[GGA-PBEsol] LaLuO3 (P3m1): electron band mass = 1.07 mₑ
[r²SCAN] Pt2Al3 (P6_3/mmc), at a pressure of 3 GPa: volume per atom = 17 Å^3/atom
[GGA-PBEsol] GaAl5P4As2 (Cm), -2% biaxial strain parallel to (001) (remark: doubtful): electron band mass = 0.39 mₑ
[HSEsol] VGeO4 (I4_1md): maximum atom-resolved spin moment = 1.018 μB
[HSE] Cs4Au2PBi (Amm2), fixed Cs4Ag2PBi cell: photon energy at which the absorption coefficient reaches 10 μm⁻¹ = 2.180 eV, R(589 nm) = 29.45 %, refractive index at 589 nm = 3.346, k at 589 nm = 0.286, refractive index at 193 nm = 1.170, k at 193 nm = 1.130
[r2SCAN+rVV10] Hf3CrSe8 (P-3m1): volume per atom = 24 Å^3/atom
[GGA-PBEsol] Rb4CuAu3O8 (Cm), at 1 GPa: volume per atom = 20 Å^3/atom
[MACE-MPA-0 (machine-learned potential)] In4GaB2Sb7 (Imm2): bulk modulus = 48 GPa
[HISS] Ag3P (Pm-3m) (remark: without LO-TO splitting): highest optical phonon frequency at Γ = 359 1/cm
[SCAN0] Pb3Zn3S2Se4 (P3m1), fixed Hg3Zn3S2Se4 cell: computed band gap Eg = 1.9 eV
[GGA-PBEsol] Fe2Pd2Ni5 (C2/m), +1.5% biaxial strain in the (010) plane: lattice parameter a = 10.92 Å, unit cell dimension b = 3.500 Å, unit-cell edge length c = 5.827 Å, density = 9.704 g/cm3, mean nearest-neighbour (NN) spacing = 2.471 Å, distance from iron to the closest atom in its first coordination shell = 2.426 Å
[GGA-PBEsol] ZrNi2Si2 (I4/mmm), +2% biaxial strain in (100), no Poisson relaxation: density of electronic states g(E) within roughly 0.2 eV on either side of the Fermi level = 0.625 states/eV per atom, strain energy = 13.83 meV/atom, mean in-plane stress (negative in compression) = 7.885 GPa
[GGA-PBEsol] RbAuF4 (P4/mmm), at a pressure of 5 GPa: volume per atom = 18 Å^3/atom [expt.: RbAuF4 (I4/mcm) at ambient pressure: volume = 18.86 Å³/atom (diffraction)]
[PET-OMat-S (machine-learned potential)] HfV3Pb2C2 (P3m1): E_f = -0.3 eV atom⁻¹
[SOGGA] Pd6AuCu (P4/mmm) (remark: doubtful): density of electronic states g(E) within roughly 0.2 eV on either side of the Fermi level = 1.021 states/eV per atom
[r²SCAN] LuPo (P6_3/mmc): second-order elastic constant C33 = 96.26 GPa, second-order elastic constant C44 = 28.96 GPa, νH = 0.292, longitudinal sound velocity vl (polycrystalline) = 2.974 km/s, polycrystalline transverse sound velocity = 1.613 km/s, elastic-constant Debye temperature TD = 172.0 K